Simulation summary

We ran r2SCAN meta-GGA on a tin-on-silver substitution (site 1 of 2) in Ag3PSe4 (space group No. 31) (16.7% Sn) and found that its average distance from the impurity site to the 6 nearest atoms is 3.061 Å and its change in average atomic volume is 2.546 %.

Measurements on MgZn3O4 (alloy, P63mc) find a band gap of 3.83 eV (film, optical absorption). We ran r2SCAN+D4 on a neutral vacant oxygen site (next to 6 Zn) in MgZn3O4 (space group No. 11) (32-atom cell) and found that its computed widest band gap in the vicinity of the Fermi level is 1.552 eV and its computed highest occupied to lowest unoccupied eigenvalue gap is 1.552 eV.

When Ti substituting for Cu in CuInTe2 (space group I-42d) (1 in 8) is calculated with DFT-LDA (remark: doubtful: the moment doesn't fit the electron count, so bands are partly filled on this k-mesh), the net spin magnetic moment per cell is 2.185 μ_B and the maximum local spin moment is 1.122 μ_B.

When Fe3PtNi4 (space group No. 139) is calculated with r2SCAN meta-GGA, the N(E) within ~0.4 eV of EF is 0.612 states/eV per atom, the spin polarization near the Fermi level is -56.30 % and the maximum local spin moment is 3.138 μ_B.

When a (110) slab of Ti3FeIr2 (space group No. 123) (10.3 Å film) is calculated with HSE12 (remark: doubtful: it includes the strain energy of another functional's geometry), the surface energy is 2.77 J/m².

When a (110) slab of gallium monoxide (space group No. 44) (8.6 Å film) is calculated with GGA-PBEsol, the surface energy is 1.93 J/m².

We ran r2SCAN+rVV10 on a (110) slab of Mg3Ir2Ag (space group No. 123) (9.0 Å film) and found that its surface energy is 1.78 J/m².

We ran N12 on a (010) slab of Co6Ga5Al (space group No. 65) (6.0 Å film) and found that its N(E) within ~0.2 eV of EF is 0.889 states/eV per atom.

We ran WC on a neutral Y vacancy in YSc2N3 (space group P-3m1) (24-atom cell) and found that its N(E) within ~0.4 eV of EF is 0.369 states/eV per atom.

We ran GGA-PBEsol on a neutral vacant gallium site in CaAg3Ga2 (space group No. 191) (36-atom cell, from the pure elements) and found that its defect formation enthalpy ΔHf is 0.93 eV.

When Ag3Au5Sn (space group Imm2) is calculated with MS-B86bl (remark: doubtful: it includes the strain energy of another functional's geometry), the E_form is -0.07 eV per atom.

We ran GGA-PBEsol on a (10-11) slab of IrRh4 (space group No. 166) (6.9 Å film) and found that its surface energy is 2.91 J/m².